First-principles data

With r2SCAN, we obtain for PdNi2AgSn2 [Cmmm] a density of 8.835 g/cm³, a mean distance to the nearest neighbour of 2.624 Å, a lattice constant a of 5.480 Å, a lattice constant b of 9.290 Å, a lattice constant c of 4.202 Å and a mean distance from the Sn site to its 8 nearest neighbours of 2.725 Å.
With r2SCAN, we obtain for W2RuPt [#123] a volume of 15.0 Å³/atom.
Calculations on PRhF6 [R-3] with PBEsol yield a volume of 12.6 Å³/atom.
With r2SCAN, we obtain for CsVBr6 [C2/m] (on the lattice of CsVCl6) a lowest optical phonon at the zone centre (negative if imaginary) of 22.41 cm⁻¹.
Calculations on Tl4BiSb3 [#139] with rVV10 yield a density of states within about 0.2 eV of the Fermi level of 0.546 states/eV per atom.
With PET-MAD-S 1.6 (machine-learned potential), we obtain for RbNa2H3 [#71] (remark: without LO-TO splitting) a highest zone-center phonon of 898 cm-1.
Calculations on IrRhPt10 [#139] (+3% (001) biaxial strain, out-of-plane dimension fixed) with r2SCAN yield a density of states within about 0.4 eV of the Fermi level of 1.527 states/eV per atom, an energy relative to the unstrained cell of 46.36 meV/atom and a mean in-plane stress, positive in tension of 14.90 GPa.
Calculations on Rh3ZnGa2 [#123] with PBEsol yield a density of states within about 0.4 eV of the Fermi level of 0.236 states/eV per atom.
With PET-OMAD-S (machine-learned potential), we obtain for Cu3Sc3SiSe8 [#81] (ε_biax = -2.4% in the (001) plane) (remark: without LO-TO splitting) a highest zone-center phonon of 401 cm-1.
Calculations on Fe5SiAs [#123] (ε_biax = -3% in the (001) plane) with PBEsol+DMFT yield a largest lasting moment of a d shell in the paramagnet of 1.533 μB and a largest instantaneous moment of a d shell of 2.172 μB.
With N12-SX, we obtain for Zr2MgAl [#65] (remark: doubtful) a mean Fermi velocity of 4.304 10⁵ m/s.
Calculations on BaCF [#12] with r2SCAN yield a lattice constant a of 7.714 Å, a lattice constant b of 4.382 Å, a lattice constant c of 7.659 Å, a density of 4.333 g/cm³, a mean distance to the nearest neighbour of 2.186 Å and a β of the conventional cell of 94.77 °.
With SevenNet-l3i5 (machine-learned potential), we obtain for Ba2SiS4 [#11] a bulk modulus of 22 GPa.
With HISS, we obtain for NaCu2 [#227] a volume of 16.2 Å³/atom.
With RPA@r2SCAN, we obtain for V4Ni [#12] a formation energy of -0.04 eV/atom.
Calculations on GeSi5 [#119] (ε_[001] = -1.6%, uniaxial) with r2SCAN yield a calculated smallest direct gap of 0.572 eV.
With HSE06, we obtain for thortveitite-type Sc2Ge2O7 [C2/m] (+1.5% biaxial strain in the (100) plane) a longest distance from Ge to its first shell of neighbours of 1.771 Å and a strain normal to the (100) plane of -1.506 %.
With LDA, we obtain for MgCd2HgTe4 [P-42m] (at 3 GPa) (remark: without LO-TO splitting) a highest zone-center phonon of 287 cm-1.
Calculations on InGe2NbO8 [I-4m2] with HSE06+BSE yield a binding energy of the lowest direct exciton of 0.577 eV, an energy of the lowest bright exciton of 4.242 eV and a refractive index at 589 nm with excitons of 2.253.
Calculations on RbNa2CuO2 [#139] with AM05 yield a bulk modulus of 41 GPa.
Calculations on Nb4MoAl [#123] with HISS yield a density of states within about 0.2 eV of the Fermi level of 0.487 states/eV per atom.
With LDA, we obtain for TiMo2 [#67] a density of states within about 0.2 eV of the Fermi level of 1.199 states/eV per atom.
Calculations on ordered Ge0.25Si0.75 [#9] with Tersoff (force field) yield a volume of 19.0 Å³/atom.
With r2SCAN, we obtain for B20 PtAl [P213] a lowest optical phonon at the zone centre (negative if imaginary) of 98.23 cm⁻¹.
With r2SCAN, we obtain for MoCo2 [#227] a volume of 12.3 Å³/atom.
Calculations on paraguanajuatite (Bi2Se3) (ε_[11-20] = -1.2%, uniaxial) with GFN1-xTB (tight binding) yield a volume of 25.6 Å³/atom. Measurements on unstrained Bi2Se3 (R-3m) find a volume of 28.38 Å³/atom (diffraction).
With HSE12s, we obtain for SnGeSi [Imm2] a calculated band gap of 0.56 eV.
Calculations on CaLaPdZn2 [#5] with HISS yield a density of states within about 0.4 eV of the Fermi level of 0.499 states/eV per atom and an energy of mixing from Ca2PdZn2 and La2PdZn2 in the Immm structure of 8.325 meV/atom.
With HSE06, we obtain for Li2CdCl2Br2 [#65] (remark: doubtful) a hole mass (harmonic mean over directions) of 0.766 m_e.
With LDA, we obtain for PbGe5 [#44] a formation energy of 0.09 eV/atom.
With PBEsol+DMFT, we obtain for NiPtF6 [#148] a largest lasting moment of a d shell in the paramagnet of 1.907 μB and a largest instantaneous moment of a d shell of 1.935 μB.
Calculations on ordered Mg0.5Hg0.5Te [#115] with vdW-DF3-opt1 (remark: without LO-TO splitting) yield a highest zone-center phonon of 249 cm-1.